We ran GW (G₀W₀@PBE) on alpha-quartz GeO₂ in No. 152 and found that its calculated band gap is 5.7 eV. Experimentally, it has a band gap of 6.6 eV (hexagonal, quartz type).
We ran DFT-PBE on a (112̄0) slab of PdAu in No. 166 (9.9 Å slab) and found that its E_vac − EF is 5.0 eV.
When a (010) slab of CGeSi₄ in No. 44 (5.4 Å slab) is calculated with DFT-PBEsol, the nearest-neighbor distance averaged over all atoms is 2.146 angstrom, the height difference between the highest and lowest nuclei in the film is 4.567 angstrom and the shortest interatomic contact is 1.883 angstrom.
We ran DFT-r2SCAN on the point defect Mg_{Cr} in NaCrSe₂ in No. 166 (doped with 25% magnesium) (remark: doubtful: the moment doesn't fit the electron count, so bands are partly filled on this k-mesh) and found that its total magnetic moment per cell is 8.298 Bohr magnetons and its largest local spin magnetic moment μ_spin is 2.940 Bohr magnetons.
When a (110) slab of Fe₃Sn in No. 225 (4.2 Å slab) is calculated with RPBE (remark: doubtful: it includes the strain energy of another functional's geometry), the E_surf is 1.5 J/m2.
We ran PW91 on a (010) slab of BaSbBr in No. 43 (10.2 Å slab) and found that its VBM depth below vacuum is 3.5 eV.
We ran PBE+D3(BJ) on an atomically thin sheet of ordered Hf₀.₇₅Zr₀.₂₅SSe in No. 156 (1 ML) and found that its cleaving energy is 0.4 J/m2.
When a neutral Mg-on-Be antisite in BeMg2S2Se in P3m1 (24-atom cell, from the pure elements) is calculated with revPBE (remark: doubtful: it includes the strain energy of another functional's geometry), the defect formation enthalpy ΔHf is -1.2 eV.
When CdSnSb₂ in No. 160 is calculated with DFT-PBE, the cell volume per atom is 36 A^3/atom.
When Sn₂PbGe₈Si₃ in No. 8 is calculated with GFN1-xTB (tight binding), the cell volume per atom is 26 A^3/atom.
We ran PBE0@PBE on a (112̄0) slab of ordered LiCd₀.₅Zn₀.₅P in No. 160 (6.3 Å slab) and found that its electron affinity χ is 3.0 eV.
We ran DFT (LDA) on the (11-20) surface of MoP in P-6m2 (8.0 Å film) and found that its E_surf is 2.9 J/m2.
We ran DFT (LDA) on a (100) slab of RuB₂ in No. 59 (7.1 Å slab) and found that its D(E) averaged from about 0.2 eV below to about 0.2 eV above EF is 0.316 states/eV per atom.
We ran LAK on a (112̄0) slab of ordered Mg₀.₅Cd₀.₅S₀.₅Se₀.₅ in No. 160 (8.3 Å slab) (remark: doubtful: it includes the strain energy of another functional's geometry) and found that its E_surf is 0.5 J/m2.
We ran DFT-PBE on a (110) slab of CoPdGeSi in No. 99 (4.6 Å slab) and found that its nearest-neighbor distance averaged over all atoms is 2.343 angstrom, its height difference between the highest and lowest nuclei in the film is 2.532 angstrom and its shortest interatomic contact is 2.217 angstrom.
When the neutral point defect V_{As} (site 1 of 5) in ordered In₀.₈Al₀.₂As in No. 8 (30-atom cell, chemical potentials of the pure elements) is calculated with DFT-PBE (remark: doubtful), the defect formation enthalpy ΔHf is 2.6 eV.
When NbWS₃Se in No. 156 is calculated with DFT-r2SCAN (remark: doubtful: it includes the strain energy of another functional's geometry), the heat of formation is -1.0 eV atom⁻¹.
When a (112̄0) slab of ordered Zn₀.₅Hg₀.₅Se₀.₅Te₀.₅ in No. 160 (8.8 Å slab) is calculated with DFT-PBE, the nearest-neighbor distance averaged over all atoms is 2.576 angstrom, the height difference between the highest and lowest nuclei in the film is 7.641 angstrom and the shortest interatomic contact is 2.453 angstrom.
When Ru₃Co in No. 12 is calculated with DFT-PBEsol, the cell volume per atom is 13 A^3/atom.
We ran DFT-PBE on cubic double perovskite Sr₂CrReO₆ (remark: doubtful) and found that its net magnetic moment μ is 0.1 μB per atom. In experiments on Sr2CrReO6 (Fm-3m), the saturation moment per atom is 0.129 μB (film, magnetometry).
When ordered HgSe₀.₈Te₀.₂ in No. 119 is calculated with Stillinger-Weber (force field), the cell volume per atom is 29 A^3/atom.
We ran SevenNet-l3i5 (machine-learned potential) on NaLi2Rh3O6 in C2/m and found that its heat of formation is -1.2 eV atom⁻¹.
When the neutral point defect V_{Mo} in TaMoS₃Se in No. 156 (supercell size: 24 atoms) is calculated with DFT-r2SCAN (remark: doubtful), the D(E) averaged from about 0.4 eV below to about 0.4 eV above EF is 0.651 states/eV per atom.
We ran DFT-PBE on ordered Hf₀.₅Zr₀.₅Si₀.₅Ge₀.₅O₄ in No. 119 and found that its heat of formation is -2.9 eV atom⁻¹.